1T-PtSe$_2$, under +2.25% shear between [11-20] and [0001] by optB88-vdW -> theoretical band gap 0.00 eV; vs lab value: PtSe2 (1T, P-3m1): band gap 0.62 eV (film, bilayer, scanning tunneling spectroscopy)
1T-NbSe$_2$ (P-3m1), under +5.4% shear between [11-20] and [0001] by vdW-DF-cx -> lowest optical phonon at the zone centre (negative if imaginary) 147.4 cm⁻¹
LiHfIrPb (F-43m) by PBEsol -> theoretical smallest direct gap 1.055 eV
Nb$_7$W (I4/mmm) by HSE06 -> theoretical band gap 0.00 eV
In2GeS (I-42d) by optB88-vdW -> lowest optical phonon at the zone centre (negative if imaginary) 41.30 cm⁻¹
BaCa (Cmmm) by LDA -> lowest optical phonon at the zone centre (negative if imaginary) 49.12 cm⁻¹
Mg$_2$CdZnO$_4$ (I-42m), (001)-plane biaxial strain: +2.4% by PBE0-1/3 -> theoretical smallest direct gap 4.451 eV
2H delafossite CuAlO$_2$, at 12 gigapascals by r2SCAN -> volume 9.3 Å³/atom; vs lab value: CuAlO2 (P63/mmc) at ambient pressure: volume 9.99 Å³/atom (diffraction)
MnWPt$_{10}$ (C2/m) by HSE06 (remark: not the ground state; doubtful) -> volume 15.1 Å³/atom
MgMoSe$_4$ (C2/c), (010)-plane biaxial strain: -1.5% by HSE03 -> theoretical band gap 0.00 eV
GaSbNAs (Pmn2$_1$) by r2SCAN -> formation energy 0.20 eV/atom
CsRbI2 (P4/mmm) by LDA -> theoretical smallest direct gap 3.408 eV
MoFe$_2$Ni (P4/mmm), at 2.5 gigapascals by PBEsol -> volume 11.3 Å³/atom
TaMoRhPt (Pmmm) by LDA -> volume 14.8 Å³/atom
W$_3$Mo$_3$Ru$_2$ (P-4m2) by HSE06 -> volume 15.1 Å³/atom
Sr$_4$Ir$_4$CdInSi$_2$ (I4mm) by optB88-vdW (remark: doubtful: it includes the strain energy of another functional's geometry) -> formation energy -0.44 eV/atom